First-principles data

Within DFT-PBEsol, HgYAuGa (F-43m) (with the lattice vectors of MgYAuGa) (remark: without LO-TO splitting) is found to have a maximum zone-center phonon frequency (no LO-TO splitting) of 166 1/cm.
Within DFT (r2SCAN), MnP-type PtGe (Pnma) (remark: without LO-TO splitting) is found to have a maximum zone-center phonon frequency (no LO-TO splitting) of 251 1/cm.
YGe2TaO8 (I-4m2) was studied in DFT (r2SCAN) (remark: without LO-TO splitting), where its maximum zone-center phonon frequency (no LO-TO splitting) equals 909 1/cm.
Hg2Zn4TeSSe4 (C2) ([100], [010] shear strain component = +2.4%) was studied in PET-MAD-S 1.6 (machine-learned potential) (remark: without LO-TO splitting), where its maximum zone-center phonon frequency (no LO-TO splitting) equals 284 1/cm.
Within DFT-PBEsol, CaAs2O6 (C2/m) (remark: without LO-TO splitting) is found to have a maximum zone-center phonon frequency (no LO-TO splitting) of 950 1/cm.
Within SOGGA, YbCo2 (Fd-3m) (remark: doubtful; without LO-TO splitting) is found to have a maximum zone-center phonon frequency (no LO-TO splitting) of 310 1/cm.
Experiment gives unstrained CsPbCO3F (P-6m2) a highest zone-centre phonon of 1407 cm⁻¹ (vibrational spectroscopy). CsPbCO3F (P-6m2) (+1.5% (0001) biaxial strain, out-of-plane dimension fixed) was studied in PET-OMat-S (machine-learned potential) (remark: without LO-TO splitting), where its maximum zone-center phonon frequency (no LO-TO splitting) equals 1377 1/cm.
Within DFT-PBEsol, LaYPd4Al2 (P-6m2) (remark: without LO-TO splitting) is found to have a maximum zone-center phonon frequency (no LO-TO splitting) of 290 1/cm.